DFT results

We ran DFT-PBEsol on randomly distributed C interstitials in cubic copper (Cu) in Fm$\bar{3}$m (concentration of 12.0 per 100 host sites) and found that its N(E$_{F}$) is 0.32 states/(eV atom).
When Sb on a lattice site in diamond (carbon) (uncharged, spin magnetic moment 1 μ$_{B}$) is calculated with DFT-r2SCAN (remark: rough, as its electronic state depends on the k-points; the force constants are rough; sensitive to a small gap between the defect's levels), the Sb–C stretching force constant for the 3 nearest C neighbors is 33.7 eV/Å² and the Sb–C stretching force constant for the 4th nearest C atom is 31.4 eV/Å².
We ran RPBE on rescaled PBEsol geometries on the (320) surface of cubic nickel monoaluminide (NiAl) in Pm$\bar{3}$m (unreconstructed, vicinal to (110), most stable step-edge termination (PBEsol, mid-range chemical potentials), lowest-coordinated atom 8-fold Al, excess of 0.5 Al atoms per period relative to bulk plus terraces) (remark: not checked against measurements) and found that its work function is 4.34 eV. Experiment gives NiAl (Pm-3m) a work function of 4.8 eV (single crystal, (110) face).
When the splitting of a free NH$_{2}$Cl molecule into neutral NHCl and H fragments is calculated with PBE0-D3(BJ)//ωB97X-D3(BJ) (remark: not checked against measurements), the ΔE$_{diss}$(0 K) is 3.72 eV.
We ran r²SCAN + a Boltzmann size-effect model on orthorhombic Nb$_{2}$B$_{3}$ in Cmcm ((100) single crystal, in-plane transport perpendicular to [001], fully diffuse surface scattering (p = 0)) (remark: not checked against measurements; its bulk resistivity comes from a calculation that missed its lab check) and found that its resistivity at 295 K for a film thickness of 5 nm is 31.7 micro-ohm cm, its resistivity at 295 K for a film thickness of 10 nm is 24.3 micro-ohm cm and its resistivity at 295 K for a film thickness of 20 nm is 20.3 micro-ohm cm.
When gaseous Ga(NMe2) (name: (dimethylamido)gallium) is calculated with B2GP-PLYP-D3(BJ)//ωB97X-D3(BJ) (remark: not checked against measurements), the adiabatic ionisation potential (AIP) is 7.43 eV.
We ran r²SCAN+rVV10 on monolayer SnSe in the SnS structure (at +2% biaxial strain, in a form with the cell's two metals shifted opposite ways, on the polar form's lattice) (remark: not checked against measurements) and found that its total-energy difference E − E(polar) is 80.83 meV per 4-atom cell.
We ran ωB97M-V//ωB97X-D3(BJ) on the gas-phase reaction WF6 + HOSiH2OSiH2OH → W(OSiH2OSiH2OH)F5 + HF (second reactant: a molecular model of a pair of neighbouring silanols; surface modeled: silica) (remark: not checked against measurements; a proton relay through the neighboring OH wasn't searched, and can be far lower) and found that its enthalpy of activation at 298 K (singlet pathway, from separated reactants) is 48.4 kJ/mol.
When an adlayer of atomic Mo on Mo/Si-terminated tetragonal MoSi2(110) (A = 1.25 nm²) is calculated with rev-vdW-DF2 (remark: not checked against measurements), the average formation energy per adsorbate with respect to solid Mo, 0.8 adsorbates/nm² is 1.90 eV and the average formation energy per adsorbate with respect to solid Mo, 16.8 adsorbates/nm² is 0.65 eV.
When CHNH on Si-terminated tetragonal WSi$_{2}$(112) is calculated with optB88-vdW//rev-vdW-DF2 (remark: the same calculation in rev-vdW-DF2 missed its lab check), the formation energy E$_{f}$ with respect to gaseous CH$_{4}$, NH$_{3}$ and H$_{2}$ is 1.34 eV.
We ran r²SCAN+rVV10 on a surface O atom (bonded to 2 Al, and to Al of the adsorbate; accepting an H bond from O; level with the adsorbate-free surface's top heavy atom; one of 2 alike) beside the adsorbed product of the step O-H* + O-AlEt2* → (O)2AlEt* + C2H6 (earlier: AlEt3 monomer binds at O-H and loses Et as C2H6) on hydroxylated (0001) surface of α-Al$_{2}$O$_{3}$ with a bridging OH density of 15.3 nm⁻² (at a coverage of 0.73/nm²) (remark: the product may have lower forms) and found that its shortest O–Al bond is 1.77 Å, its length of the longest oxygen–aluminum bond is 1.95 Å, its O–Al(ads) bond length is 1.75 Å and its H···A contact length of the accepted hydrogen bond (D = O) is 2.20 Å.
We ran B3LYP-D4/C-PCM on the aqueous cleavage of the Sn-O bond of Sn(OH)3-OZn(OH)(H2O)2 (a cluster model of an oxide of In, Ga, Zn or Sn, such as IGZO or ITO) by acid hydrolysis with H3O⁺ (3 more waters included explicitly, 1 mol dm⁻³ etchant, proceeds by hydrolysis) (remark: this method missed its lab check; the metal has fewer neighbors than in many solids, so may react far more easily than its film; the metal may hold too few waters; ωB97M-V's barriers on metals are below measured ones; forms with a further bridge, which can be much lower, were left out) and found that its Gibbs energy change at 25 °C on going from the structure at the foot of the ωB97M-V barrier to the one at its top is 64.5 kJ/mol.
We ran DFT-r2SCAN on an O atom (bonded to 1 In and 2 Ga; 3.51 Å from the defect) at an O vacancy holding one H (charge -1; as H on metal; the missing O was bonded to 3 In and 1 Ga; nearest metals Ga at 2.3 Å, In at 2.3 Å, In at 2.4 Å, In at 2.5 Å and Zn at 3.1 Å) in a-InGaZnO (In:Ga:Zn = 1:2:1) (remark: such values missed their lab check; a learned potential made the glass; it may ionize in a larger cell; metals trap two of the electrons, and in HSE06 such forms are almost never as stable as charge +1; includes a lasting rearrangement of the glass) and found that its ¹⁷O C_Q is 4.32 MHz and its EFG asymmetry parameter η is 0.89.
When gaseous cyclohexene is calculated with CCSD(T)//ωB97X-D3(BJ), the vertical IP is 9.27 eV and the adiabatic ionisation potential (AIP) is 8.92 eV.
When an O atom (in C3H6O; bonded to C, and to Si of the surface) of reacted acetone (turned into C4H9O (with CH3 from the slab, on Si)) on trimethylsilylated α-cristobalite SiO$_{2}$(101) (2.4 OSiMe3/nm², 2.4 OH/nm²) (at a coverage of 0.61/nm²) is calculated with PBEsol ΔSCF on r²SCAN+rVV10 geometries (remark: its lab check passed, but had no case like this; one of several forms of this termination; other products may be lower), the O 1s binding energy (referenced to the vacuum level of the adsorbate-free surface, calibrated to one measured line) is 536.34 eV and the O 1s binding energy shift relative to the substrate peak is -0.88 eV.
When the gas-phase reaction SiF3(OMe) → SiF3 + OMe is calculated with PBE0-D3(BJ) (remark: not checked against measurements), the bond dissociation enthalpy (BDE) at 298 K is 492.4 kJ/mol and the reaction entropy at 298 K and 1 bar is 165 J/(mol K).